orthorhombic Ba₂AuN (Cmcm), +2% biaxial strain in the (001) plane; GGA-PBEsol; total energy per atom referenced to zero strain 3.643 meV/atom; average in-plane stress (σxx + σyy)/2 (tensile > 0) 1.281 GPa
monoclinic PtSe₂O₈ (C2/m); r²SCAN+rVV10; atomic volume 15 Å^3/atom
monoclinic C₇H₈O (P2₁); SCC-DFTB+LJ (tight binding) (remark: doubtful); harmonic mean of the directional hole effective masses 7.583 m0
monoclinic Sr₂IrInO₆ (C2/m); HSE; net magnetization 0.2 μ_B/atom
tetragonal Ba₂Ca₂PBiS (I4mm); r²SCAN; formation enthalpy -1.5 eV atom⁻¹
orthorhombic TiGeSeTe₃ (Cmc2₁); r²SCAN+D3(BJ); me* 0.66 m0
tetragonal Rb₂TiClBr₅ (I4mm); r²SCAN; atomic volume 32 Å^3/atom
tetragonal silver gallium disulfide, +1.6% biaxial strain in the (110) plane, other dimensions held; HSE; calculated minimum direct band gap 2.182 eV; harmonic mean of the directional hole effective masses 0.573 m0; average in-plane stress (σxx + σyy)/2 (tensile > 0) 2.189 GPa; vs observed: unstrained AgGaS2 (I-42d): band gap = 2.62 eV (298 K)
cubic Rb₂PdH₆ (Fm3̄m); HSE; formation enthalpy -0.3 eV atom⁻¹
Sr3Ag2Zn2As4 (P-3m1); PET-OMAD-S (machine-learned potential); Hill-averaged shear modulus GH 31.81 GPa; E_Hill 80.10 GPa; elastic modulus C11 115.8 GPa; elastic modulus C12 40.91 GPa; elastic modulus C13 31.52 GPa; elastic modulus C33 73.98 GPa
rhombohedral CdTl₄P₄Se (R3m), +2.4% uniaxial strain along [1-100]; BEEF-vdW; atomic volume 30 Å^3/atom
Pb2Lu2O5 (P4/mmm), on the lattice of Ba2Lu2O5; r²SCAN; calculated minimum direct band gap 0.875 eV
tetragonal CuNi₂Sn (P4/mmm); RPA@r²SCAN (remark: doubtful: it includes the strain energy of another functional's geometry); formation enthalpy -0.2 eV atom⁻¹
ScTiN2 (P4/mmm); r²SCAN; density of electronic states g(E) within roughly 0.2 eV on either side of the Fermi level 0.282 states/eV per atom; average Fermi velocity 6.550 10⁵ m/s
Na2RbAsF6 (Fm-3m); GGA-PBEsol; median optical transition energy E_med 8.703 eV
Au2SnTe3 (Cmc21); PET-MAD-S 1.6 (machine-learned potential); atomic volume 33 Å^3/atom
monoclinic IrAg₂Cu₂Al₅ (Cm); MGGAC; density of electronic states g(E) within roughly 0.2 eV on either side of the Fermi level 0.262 states/eV per atom
tetragonal Ba₂Cu₄Zn₃Ga (P4̄m2); mBEEF; density of electronic states g(E) within roughly 0.2 eV on either side of the Fermi level 0.435 states/eV per atom
monoclinic C₆H₉N₃S₂ (P2₁); SCAN0; calculated minimum direct band gap 3.765 eV
monoclinic Ir₂NiCu₂Al₅ (Cm); HSEsol; density of electronic states g(E) within roughly 0.2 eV on either side of the Fermi level 0.318 states/eV per atom
cubic CaSiO3 perovskite (Pm-3m), -1.5% biaxial strain in the (001) plane; r²SCANh; atomic volume 9 Å^3/atom; vs observed: unstrained CaSiO3 (P-1): volume = 13.23 Å³/atom (diffraction)
rhombohedral Co₃Zn₄ (R3̄m), on the lattice of Ir3Zn4; AM05 (remark: doubtful: a control may not isolate what it is meant to, or may not be quite as described); density of electronic states g(E) within roughly 0.2 eV on either side of the Fermi level 1.513 states/eV per atom; spin polarization ratio near the Fermi energy -65.67 %; maximum site-projected spin moment 1.333 μB
tetragonal Mg₂La₂Sb₂As (I4/mmm); MACE-MPA-0 (machine-learned potential); lowest optical phonon frequency at Γ (imaginary shown as negative) -102.5 cm^-1
hexagonal Cs₂AgAuTe₂ (P6̄m2); vdW-DF3-opt1; Hill-averaged shear modulus GH 14.76 GPa; E_Hill 38.01 GPa; elastic modulus C11 67.91 GPa; elastic modulus C12 38.42 GPa; elastic modulus C13 13.06 GPa; elastic modulus C33 33.54 GPa